DFT results

r2SCAN+rVV10 run on cesium thiocyanate (#62) finished: bulk modulus B_0 = 16 GPa [experiment: bulk modulus 13.2 GPa (adiabatic)]
PBEsol, Reuss's bound at 300 K, on the crystal relaxed again in that run on scheelite-type lead tungstate (#88) finished: bulk modulus B_0 = 69 GPa [experiment: bulk modulus 64 GPa (scheelite type, high-pressure unit-cell compression)]
r2SCANh run on rock-salt magnesium sulfide (#225) finished: bulk modulus B_0 = 81 GPa [experiment: bulk modulus 78.9 GPa]
OFR2 run on bismuthinite (Bi2S3) (Pnma) finished: bulk modulus B_0 = 33 GPa [experiment: bulk modulus 36.6 GPa (pressure-volume equation of state)]
r2SCAN0 run on beryl (Be₃Al₂Si₆O₁₈) finished: bulk modulus B_0 = 196 GPa [experiment: bulk modulus 181 GPa (beryl, single crystal, 298 K, adiabatic)]
vdW-DF3-opt2 run on beta-lithium gallate finished: bulk modulus B_0 = 91 GPa
optB86b-vdW run on Ni3Si (Pm-3m) finished: bulk modulus B_0 = 221 GPa
RPBE run on sursassite Mn₂Al₃Si₃O₁₁(OH)₃ finished: bulk modulus B_0 = 111 GPa
vdW-DF3-opt2 run on tungsten tetraboride (#194) finished: bulk modulus B_0 = 299 GPa [experiment: WB4 (hexagonal hP10, P63/mmc): bulk modulus 262.5 GPa (single crystal, 295 K, single-crystal X-ray diffraction under pressure to 54 GPa)]
r2SCAN+rVV10 run on titanium silicon carbide MAX phase finished: bulk modulus B_0 = 197 GPa [experiment: bulk modulus 190 GPa]
HSEsol run on zinc-blende ZnSe (F-43m) finished: bulk modulus B_0 = 68 GPa [experiment: bulk modulus 62.4 GPa]
r2SCAN+rVV10, Reuss's bound, as under hydrostatic pressure run on CsTi₃Bi₅ (#191) finished: bulk modulus B_0 = 25 GPa
optB88-vdW run on chromium germanium carbide MAX phase (#194) finished: bulk modulus B_0 = 182 GPa [experiment: bulk modulus 165 GPa (sound velocities)]
optB86b-vdW run on manganese aluminate spinel finished: bulk modulus B_0 = 188 GPa [experiment: bulk modulus 200 GPa (single crystal, Brillouin scattering)]
MS2 run on hexagonal lutetium manganite (#185) finished: bulk modulus B_0 = 178 GPa
BLYP run on potassium fluoride (#225) finished: bulk modulus B_0 = 28 GPa [experiment: bulk modulus 29.3 GPa (carobbiite, static compression)]
GGA-PBE run on zinc-blende AlAs (F-43m) finished: bulk modulus B_0 = 67 GPa [experiment: bulk modulus 77 GPa (zincblende)]
vdW-DF2 run on CuCrO2 (R-3m) finished: bulk modulus B_0 = 139 GPa [experiment: bulk modulus 156 GPa (delafossite, powder, 298 K, 3rd-order Birch-Murnaghan fit, high-pressure XRD)]
r²SCAN run on zircon-type holmium orthovanadate finished: bulk modulus B_0 = 147 GPa [experiment: bulk modulus 143 GPa (powder, high-pressure X-ray diffraction in argon)]
HSE run on sodium nitrite (#44) finished: bulk modulus B_0 = 26 GPa [experiment: bulk modulus 21.9 GPa (single crystal, X-ray diffraction in a diamond anvil cell)]
PET-MAD, Reuss's bound at 300 K, on a structure that the potential relaxed and DFT didn't run on cubic cadmium sulfide (#216) finished: bulk modulus B_0 = 60 GPa [experiment: CdS (P63mc): bulk modulus 62 GPa]
r²SCAN run on ferroelectric LiNbO3 (R3c) finished: bulk modulus B_0 = 118 GPa [experiment: bulk modulus 114.9 GPa (trigonal, single crystal, 293 K, Hill average of single-crystal constants, adiabatic, resonance)]
PBE0 run on beta-nickel monoaluminide finished: bulk modulus B_0 = 172 GPa [experiment: bulk modulus 158 GPa]
HSE run on NaCl-type terbium nitride finished: bulk modulus B_0 = 171 GPa [experiment: bulk modulus 176 GPa (high-pressure X-ray powder diffraction to 43 GPa)]